[DFT (PBEsol)] Si4C3Ge (P6_3mc): calculated gap between filled and empty levels = 0.000 eV
[WC] TiTaC2(11-20) surface (R-3m), t_film = 9.3 Å (remark: doubtful: it includes the strain energy of another functional's geometry): surface energy = 3.97 J/m²
[DFT (PBEsol)] CdPbSSe (R3m): lattice constant a = 4.076 Å, lattice constant c = 19.92 Å, density = 7.486 g/cm³, mean distance to the nearest neighbour = 2.815 Å, shortest distance between two atoms = 2.732 Å
[DFT-LDA] PtNiAl3 (P3m1), Mn at the Ni position, sublattice concentration 1/6 (remark: doubtful: it includes the strain energy of another functional's geometry): substitution energy = 2.05 eV
[DFT (PBE)] CdZn2Se3(10-10) surface (P6_3mc), t_film = 10.6 Å: electron affinity = 4.13 eV
[r2SCAN meta-GGA] α-MnSO4 (remark: doubtful): lattice constant c = 6.781 Å [experimental value: a = 5.267, b = 8.046, c = 6.848 Å (diffraction, on the paper's own axes)]
[DFT (PBEsol)] Mg2Sn2As3 (R3m), (11-20) surface, 4.1 Å film: work function = 4.67 eV
[DFT (PBEsol)] GeSiO4 (Pc): lattice constant a = 5.030 Å, lattice constant b = 5.110 Å, lattice constant c = 8.635 Å
[HSE03] Cu2O (Pn-3m), (111) surface, 9.8 Å film: calculated smallest direct gap = 1.650 eV [experimental value: bulk Cu2O (cubic, Pn-3m): band gap = 2.17 eV (298 K)]
[vdW-DF2] HfZrPtS6, neutral Hf-on-Pt antisite in a sheet, 36-atom cell, from the pure elements (remark: doubtful: it includes the strain energy of another functional's geometry): formation energy = -4.30 eV
[PET-OMat-S (machine-learned potential)] InGaAl2N4 (Pm), neutral vacant N site (next to 3 Al and 1 Ga), 32-atom cell, chemical potentials of the pure elements: formation energy = 4.11 eV
[SevenNet-l3i5 (machine-learned potential)] Hf4CNS2 (P-3m1), neutral B interstitial, 32-atom cell, chemical potentials of the pure elements: formation energy = 1.61 eV
[r2SCAN meta-GGA] NaTlO2 (R-3m), neutral vacant Na site, 28-atom cell, chemical potentials of the pure elements: formation energy = 4.44 eV
[r2SCAN meta-GGA] MoAl5 (P-1), neutral vacant Mo site, 36 atoms/cell: density of states within about 0.4 eV of the Fermi level = 0.281 states/eV per atom
[PBE+D3(BJ)] InTe (R3m), ultrathin sheet, 3-layer (remark: doubtful): mean electron effective mass = 0.11 electron masses
[r2SCAN meta-GGA] ZrWSi (P-62m): volume = 16.8 Å³ per atom